With rev-vdW-DF2, we obtain for Zr2TiVS8 in P-3m1, trigonal a maximum spin magnetic moment on a single atom of 1.110 Bohr magnetons. With DFT (r2SCAN), we obtain for a freestanding sheet of VBr3 (remark: doubtful: the cells may be in different spin or electronic states, so their differences needn't come from the stated change) a maximum spin magnetic moment on a single atom of 2.022 Bohr magnetons. Calculations on RuI3 in C2/m, monoclinic with hybrid DFT (HSE06) yield a maximum spin magnetic moment on a single atom of 0.842 Bohr magnetons. Calculations on VSnPtS6 in P3m1, trigonal with r2SCAN+rVV10 yield a maximum spin magnetic moment on a single atom of 1.367 Bohr magnetons. Calculations on Rb3FeO4 in I4/mmm, tetragonal (in the K3FeO4 lattice) with hybrid DFT (HSE06) (remark: doubtful: two programs disagree under PBEsol) yield a maximum spin magnetic moment on a single atom of 3.150 Bohr magnetons. With hybrid DFT (HSE06), we obtain for UV2O6 in C2/m, monoclinic a maximum spin magnetic moment on a single atom of 1.432 Bohr magnetons. Calculations on CsCrAs2S7 in C2, monoclinic (in the CsCrP2S7 lattice) with DFT (PBEsol) yield a maximum spin magnetic moment on a single atom of 2.586 Bohr magnetons. With hybrid DFT (HSE06), we obtain for LiLa2RuO6 in P2_1/c, monoclinic (ε_biax = +2.4% in the (001) plane, all other strains zero) a maximum spin magnetic moment on a single atom of 2.147 Bohr magnetons and a median photon energy of the optical transitions of 8.294 eV. Measurements on unstrained LiLa2RuO6 (P21/c) find an ordered moment of 2.2 μB (for Ru, give or take 0.2, by neutron diffraction). Calculations on ilmenite NiTiO3 in R-3 (-1% uniaxial strain along [0001]) with vdW-DF2 yield a maximum spin magnetic moment on a single atom of 1.530 Bohr magnetons. Experiment gives unstrained NiTiO3 (ilmenite, R-3) an ordered moment of 2.25 μB (for Ni). Calculations on Y2CoWO6 in R-3 (on the lattice of Y2CoCrO6) with DFT (r2SCAN) yield a maximum spin magnetic moment on a single atom of 1.980 Bohr magnetons. Calculations on ScMnAsO in P4/nmm (spins up-up-down-down) with DFT (LDA) yield a maximum spin magnetic moment on a single atom of 1.800 Bohr magnetons. Calculations on Rb2CoF6 in Fm-3m (-3.6% uniaxial strain along [001]) with DFT (r2SCAN) yield a maximum spin magnetic moment on a single atom of 3.464 Bohr magnetons, a total energy per atom referenced to zero strain of 1.427 meV/atom and a uniaxial stress σ (positive in tension) of -0.734 GPa. Calculations on RbZnCrF6 in P312 with rMGGAC yield a maximum spin magnetic moment on a single atom of 2.865 Bohr magnetons. With hybrid DFT (HSE06), we obtain for a sheet of AmOCl a maximum spin magnetic moment on a single atom of 5.397 Bohr magnetons. With hybrid DFT (HSE06), we obtain for KMnBiCl6 in P312, trigonal (alternating spin-up and spin-down (0001) planes) a maximum spin magnetic moment on a single atom of 4.577 Bohr magnetons. Calculations on zircon-type GdVO4 (-1.5% biaxial strain parallel to (100)) with DFT (PBEsol) yield a maximum spin magnetic moment on a single atom of 6.781 Bohr magnetons, a total energy per atom referenced to zero strain of 6.972 meV/atom and an average of the two in-plane principal stresses (tension taken as positive) of -5.290 GPa. Calculations on CdMoF6 in R-3, rhombohedral with DFT (r2SCAN) yield a maximum spin magnetic moment on a single atom of 1.282 Bohr magnetons. Calculations on NaHoS2 in R-3m with PBEsol+SOC (remark: not the ground state) yield a maximum spin magnetic moment on a single atom of 3.637 Bohr magnetons and a highest atom-resolved orbital moment mL in absolute value of 3.847 Bohr magnetons. Calculations on Cs2NpBr6 in Fm-3m with mTASK (remark: not the ground state) yield a maximum spin magnetic moment on a single atom of 3.450 Bohr magnetons. With DFT (r2SCAN), we obtain for MgCo3V4O12 in Im-3, cubic a maximum spin magnetic moment on a single atom of 2.510 Bohr magnetons. Calculations on Ca2MnI6 in P-31m, trigonal (external pressure of 2 GPa) with rev-vdW-DF2+SOC yield a maximum spin magnetic moment on a single atom of 4.313 Bohr magnetons and a highest atom-resolved orbital moment mL in absolute value of 0.028 Bohr magnetons. Calculations on In3TiCu2O6 in C2/m, monoclinic with DFT (PBEsol) (remark: doubtful: the result may have an error that comes from the set-up or the analysis) yield a maximum spin magnetic moment on a single atom of 0.219 Bohr magnetons. With PBEsol+U, we obtain for Hf2TiO5 in Cmc2_1, orthorhombic (external pressure of 8 GPa) (remark: doubtful: the cells may differ in a second way, such as a distortion that only some of them made, so their differences needn't come from the stated change) a maximum spin magnetic moment on a single atom of 1.548 Bohr magnetons. With DFT (r2SCAN), we obtain for CuFeCoSnGe in Pmma (spins up-up-down-down) a maximum spin magnetic moment on a single atom of 2.441 Bohr magnetons. With HSEsol, we obtain for Ca2Cu2Cr2TeS5 in Pm, monoclinic a maximum spin magnetic moment on a single atom of 3.067 Bohr magnetons. With hybrid DFT (HSE06), we obtain for RbCuFeTe2 in I-4m2, tetragonal (remark: not the ground state) a maximum spin magnetic moment on a single atom of 3.471 Bohr magnetons. Calculations on RbAmO2F2 in R-3m, rhombohedral with hybrid DFT (HSE06) (remark: doubtful: the run may have ended in a false, metastable or unconverged electronic or spin state) yield a maximum spin magnetic moment on a single atom of 3.544 Bohr magnetons. Calculations on CdCr2SnO6 in R3, rhombohedral with WC yield a maximum spin magnetic moment on a single atom of 2.586 Bohr magnetons. With hybrid DFT (HSE06), we obtain for Li7Mn5O12 in P2/m, monoclinic (-2% biaxial strain parallel to (100)) a maximum spin magnetic moment on a single atom of 2.256 Bohr magnetons. Calculations on MnBAsO in Pmc2_1, orthorhombic (external pressure of 12 GPa) with rMS-RPBEl yield a maximum spin magnetic moment on a single atom of 3.280 Bohr magnetons. Calculations on Ba2CoPO6 in Fm-3m (spins alternating (001) planes) with hybrid DFT (HSE06) (remark: doubtful: the result may have an error that comes from the set-up or the analysis) yield a maximum spin magnetic moment on a single atom of 2.967 Bohr magnetons. With LDA+U, we obtain for MnGeF4 in R-3m a maximum spin magnetic moment on a single atom of 4.684 Bohr magnetons.